compound & space group & case & method & B_0 [GPa] & experiment \\
\hline
Zr3NbN & Pm-3m & - & DFT-r2SCAN & 156 & - \\
sodium hydrogen sulfide (NaHS) & P2₁/m & - & DFT-r2SCAN & 23 & - \\
CdSe₃TeZn₃ & Imm2 & - & PET-MAD-S 1.6+D3(BJ) (machine-learned potential) & 55 & - \\
Co₄Fe₃Pd & Pm & - & EAM (force field) & 190 & - \\
La4Al2O & I4/mmm & on the lattice of La4In2O & DFT-r2SCAN & 47 & - \\
BaGd₂Te₃ & C2/m & - & PET-OMat-S (machine-learned potential) & 43 & - \\
Al₄GaN₅ & Imm2 & - & DFT-PBEsol & 199 & - \\
VRu7 & P-6m2 & - & SevenNet-l3i5 (machine-learned potential) & 314 & - \\
SSe₅Sn₅ & Cm & - & PET-OMAD-S (machine-learned potential) & 39 & - \\
O & Cmcm & started as Cmcm & rVV10 & 17 & O2 (solid): bulk modulus 3.6 GPa (7 K) \\
AgCa₂ScTe₄ & P2/m & - & PET-MAD-S 1.6 (machine-learned potential) & 48 & - \\
Al₂Mo₄NbPt & Pm & - & PET-OMAD-S (machine-learned potential) & 211 & - \\
Br₆CdSbTl & P312 & - & DFT-PBEsol & 16 & - \\
GeIrSr₂ & R3m & - & DFT-PBEsol & 29 & - \\
rock-salt lanthanum nitride & Fm-3m & - & rVV10 & 122 & bulk modulus 135 GPa (rocksalt (B1), powder, 300 K, high-pressure XRD) \\
As₂B₇P₃Sb₂ & R3m & - & PET-MAD-S 1.6 (machine-learned potential) & 137 & - \\
CaF₂I₂Rb₂ & I4/mmm & - & PET-MAD-S 1.6 (machine-learned potential) & 20 & - \\
Mn2Cd5Ga & Pbam & - & DFT-PBEsol & 79 & - \\
Ca2SeF2 & P-3m1 & on the lattice of Ca2SF2 & DFT-PBEsol & 86 & - \\
CrN₂Ta₂W & P2₁/m & - & SevenNet-0 (machine-learned potential) & 269 & - \\
CoNi₅Pd & Imm2 & - & PET-OMat-S (machine-learned potential) & 185 & - \\
Cu₃Mg₂Si₄Sr₂Zn & Cm & - & DFT-PBEsol & 73 & - \\
CrN₆Ru₃Ta₂ & C2/m & - & PET-OMat-S (machine-learned potential) & 251 & - \\
In₃Na & Pm-3m & - & DFT-r2SCAN & 35 & - \\
Mo₅Ti₂ & R-3m & - & EAM (force field) & 197 & - \\
AlNi₆Ti & Pmm2 & - & PET-OMat-S (machine-learned potential) & 182 & - \\
C₂Mg₂NbZr₃ & P3m1 & - & DFT-PBEsol & 96 & - \\
NiTiY & Pnma & - & DFT-r2SCAN & 92 & - \\
GeSe₄Sn₃ & R3m & - & PET-MAD-S 1.6 (machine-learned potential) & 14 & - \\
TiNbGa2As2 & P4mm & on the lattice of TiNbSi2As2 & DFT-PBEsol & 166 & - \\
AgTa₃ & Cmmm & at 8 GPa & DFT-r2SCAN & 210 & - \\
SbScTe & P4/nmm & - & PET-OMAD-S (machine-learned potential) & 66 & - \\